First-principles data

Formula  Symmetry  Functional  Unit-cell parameter a [Å]  b [Å]  Unit cell dimension c [Å]  experiment
NiTa2S5  Cmcm, #63  vdW-DF3-opt2  3.385  12.096  15.069  a = 3.415, b = 12.146, c = 15.097 Å (orthorhombic, earlier experimental structure determination, on the paper's own axes)